ZrSn3S7Se (P3m1) was studied in PBE+D3(BJ), where its density ρ equals 4.559 g cm⁻³, its ⟨dNN⟩ equals 2.586 Å, its a equals 3.673 Å, its cell parameter along the c axis equals 23.41 Å and its average of the 6 shortest interatomic distances from the Zr site equals 2.618 Å.

Within LDA, 2H-InAs ((11-20) plane strained biaxially by +2.4%) is found to have a lowest zone-centre optic mode frequency (negative when imaginary) of 42.54 1/cm.

CdHgZnTe3 (P3m1) (-3.6% biaxial strain in the (0001) plane) was studied in r²SCAN, where its volume equals 31.6 Å^3/atom.

Al5C3N (P6_3/mmc) was studied in PBE, where its calculated band gap equals 1.42 eV. In the lab, Al5C3N (alloy, P63/mmc) shows a band gap of 2.2 eV.

ordered Ge0.4Si0.6 (C2/m) ((001) plane strained biaxially by +1%) was studied in HSE06@PBE, where its calculated minimum direct band gap equals 1.385 eV.

Cu2BiS3 (P2_1/c) (ε_[100] = +1.5%, uniaxial) was studied in revPBE+D3, where its calculated band gap equals 0.00 eV.

Ga2S2Se (P-3m1) (constrained to the Al2S2Se lattice) was studied in PBE+D3(BJ) (remark: without LO-TO splitting), where its highest phonon wavenumber at q = 0 (without LO–TO splitting) equals 337 1/cm.

Within WC, a free-standing 2D crystal of BiSbI6 (ε_biax = +1.6% in plane) is found to have an E_vac − E_CBM of 3.97 eV.

Within SevenNet-0 (machine-learned potential), Hg3SSe2 (I-4m2) is found to have a volume of 29.6 Å^3/atom.

wurtzite CdSe (P63mc) was studied in r²SCAN, where its a equals 4.343 Å, its cell parameter along the c axis equals 7.084 Å, its density ρ equals 5.492 g cm⁻³ and its ⟨dNN⟩ equals 2.657 Å. Experimentally, it has a = 4.3 Å (hexagonal, point group 6mm, single crystal) and a density of 5.655 g/cm³ (hexagonal, single crystal, 298 K).

MgCdZn2O4 (R3m) was studied in SevenNet-0 (machine-learned potential), where its C44 equals 24.21 GPa.

Within PBE, LaYAl2O6 (R32) (+2% uniaxial strain along [0001]) is found to have a volume of 11.0 Å^3/atom.